Simulation summary

According to vdW-DF2, trigonal Se (#152) (+3% uniaxial strain along [11-20]) has a cell volume per atom of 31.6 Å^3/atom. When unstrained Se (P3221) is measured, the volume is 27.10 Å³/atom (diffraction). According to HSE06, tetragonal scheelite VBiO4 (-1% uniaxial strain along [001]) has a cell volume per atom of 12.6 Å^3/atom. Experiment gives unstrained VBiO4 (Pbcn) a volume of 13.51 Å³/atom (diffraction). At the PBEsol level, CdCN2 (R-3m) (-0.8% biaxial strain in the (0001) plane) shows a cell volume per atom of 13.0 Å^3/atom. In the lab, unstrained CdCN2 (R-3m) shows a volume of 13.10 Å³/atom (diffraction). According to HSE06, VTaSi (#129) has a theoretical band gap E_g of 0.00 eV. According to PBEsol, W2GaNaO8 (#164) has a lowest zone-center optical phonon frequency (negative if imaginary) of 37.70 cm⁻¹, a mean electronic dielectric constant ε_∞ of 3.254, a photon energy at which the absorption coefficient reaches 10 μm⁻¹ of 4.763 eV, a reflectance at 589 nm of 11.97 %, an index of refraction at 589 nm of 2.058 and an extinction coefficient k at 589 nm of 0.000. At the MACE-MPA-0 (machine-learned potential) level, Ni5Co2Pt4 (Cm) shows a modulus of rigidity (Hill average) of 87.59 GPa, a polycrystalline Young's modulus (Hill) of 231.7 GPa, a ν (Hill average) of 0.323, a longitudinal wave velocity of the polycrystalline aggregate of 4.892 km s⁻¹, a transverse sound velocity v_t of the polycrystalline aggregate of 2.504 km s⁻¹ and a Debye temperature from elastic constants of 356.3 K. According to LDA, RhO2 (#166) has an electronic DOS in a window of about ±0.2 eV centered on the Fermi energy of 0.924 states/eV per atom and a Fermi velocity averaged over the Fermi surface of 2.090 10⁵ m/s. According to SevenNet-l3i5 (machine-learned potential), Ni2LuMgP2 (#164) has a C44 of 33.37 GPa, a ν (Hill average) of 0.326, a longitudinal wave velocity of the polycrystalline aggregate of 4.848 km s⁻¹, a transverse sound velocity v_t of the polycrystalline aggregate of 2.466 km s⁻¹ and a Debye temperature from elastic constants of 329.6 K. At the r²SCAN+rVV10 level, Sn3Zn6In2Sr4Ge5 (#42) (+0.75% biaxial strain in the (001) plane) shows a cell volume per atom of 23.0 Å^3/atom. At the HISS level, Ga3BN2As2 (Pm) shows a theoretical band gap E_g of 0.00 eV. At the Stillinger-Weber (force field) level, ZnHg5S4TeSe (#6) shows a bulk modulus B of 65 GPa. At the LDA level, Pt3AgCa2 (#166) shows a formation energy per atom of -0.79 eV per atom. According to PET-MAD-S 1.6 (machine-learned potential), NbZnF6 (#225) has a modulus of rigidity (Hill average) of 28.65 GPa, a polycrystalline Young's modulus (Hill) of 77.56 GPa, a C11 of 191.2 GPa, a C12 of 36.79 GPa, a C44 of 12.56 GPa and a ν (Hill average) of 0.354. At the PET-OMAD-S (machine-learned potential) level, WLuO4 (#65) (remark: doubtful: it relaxed to a cell whose proportions differ from the given one's by over 8%) shows a lowest zone-center optical phonon frequency (negative if imaginary) of 71.63 cm⁻¹. At the HSE06 level, Sc2Sr2O5 (#123) shows a unit-cell parameter a of 4.062 angstrom, a lattice parameter c of 7.852 angstrom, a crystal density of 4.423 g/cm³, a mean nearest-neighbour distance of 2.175 angstrom, a shortest Sc nearest-neighbour distance of 1.954 angstrom and a maximum first-shell Sc–neighbour separation r_max of 2.058 angstrom. At the PET-OMat-S (machine-learned potential) level, Sn2AuPt9 (#123) shows a C44 of 54.13 GPa, a ν (Hill average) of 0.405, a longitudinal wave velocity of the polycrystalline aggregate of 3.684 km s⁻¹, a transverse sound velocity v_t of the polycrystalline aggregate of 1.474 km s⁻¹ and a Debye temperature from elastic constants of 195.2 K.